DFT results

Compound; Symmetry; Case; Method; Remark; Result; experiment
rutile SnO2; P42/mnm; started as Imma; DFT (PBEsol); -; "elastic tensor component C44 89.93 GPa; total energy with respect to the rutile-type structure -0.120 meV per atom"; C44 103.7 GPa (single crystal)
Cd₄S₂SeTe; #156; -; DFT (PBE); without LO-TO splitting; highest Γ-point phonon frequency 271 cm^-1; -
ordered Ta₀.₅Nb₀.₅O₂; #65; at 6 GPa; DFT (PBEsol); -; electronic density of states near the Fermi level (within about 0.2 eV) 0.448 states/eV per atom; -
GaCuI₄; #82; +2.25% biaxial strain in the (001) plane; DFT (PBEsol); -; "hole effective mass m_h* harmonically averaged over directions 0.806 m0; total energy per atom referenced to zero strain 0.728 meV per atom; average in-plane stress (σ_xx + σ_yy)/2 (tensile > 0) 0.153 GPa"; -
HgTe; F-43m; on the lattice of CdTe; DFT (PBE); doubtful; "longitudinal acoustic velocity (polycrystalline average) 2.669 km s⁻¹; v_t (polycrystal) 1.268 km s⁻¹; Debye temperature (elastic) 127.7 K"; "unstrained HgTe (F-43m): longitudinal speed of sound 2.76 km/s (298 K); unstrained HgTe (sphalerite, F-43m): Debye temperature 141 K"
chromium disulfide; #227; started as R-3m; DFT (r2SCAN); doubtful: it includes the strain energy of another functional's geometry; relative energy (octahedral 1T polymorph taken as zero) 21.57 meV per atom; -
In3GaSe3S; P3m1; -1% biaxial strain in the (0001) plane; MACE-MPA-0+D3(BJ) (machine-learned potential); -; "total energy per atom referenced to zero strain 1.757 meV per atom; average in-plane stress (σ_xx + σ_yy)/2 (tensile > 0) -1.021 GPa"; -
ordered InP₀.₅As₀.₅; #160; -3% biaxial strain in the (0001) plane; DFT (PBEsol); -; calculated band-gap energy 0.00 eV; -
BiAlNb; #9; -; DFT (PBE); -; E_form 0.06 eV atom⁻¹; -
ordered Cd₀.₂₅Zn₀.₇₅S; #156; -1% biaxial strain in the (0001) plane; PW91; -; electron effective mass m* 0.16 m0; -
SnCe₂O₆; #164; -; optB88-vdW; -; hole effective mass m_h* harmonically averaged over directions 2.163 m0; -
ordered W₀.₇₅Mo₀.₂₅O₃; #25; -1.6% biaxial strain in the (001) plane; DFT (PBEsol); without LO-TO splitting; highest Γ-point phonon frequency 1077 cm^-1; -
VCuRbN₂; #115; -; DFT (PBE); -; average volume per atom 16.5 Å³/atom; -
CoPd2Ni; Cm; -; SevenNet-l3i5 (machine-learned potential); without LO-TO splitting; highest Γ-point phonon frequency 265 cm^-1; -
Cd2SeS; P-4m2; -; SevenNet-0 (machine-learned potential); without LO-TO splitting; highest Γ-point phonon frequency 231 cm^-1; -
ordered Ge₀.₅Si₀.₅O₂; #65; -; DFT-LDA; without LO-TO splitting; highest Γ-point phonon frequency 893 cm^-1; -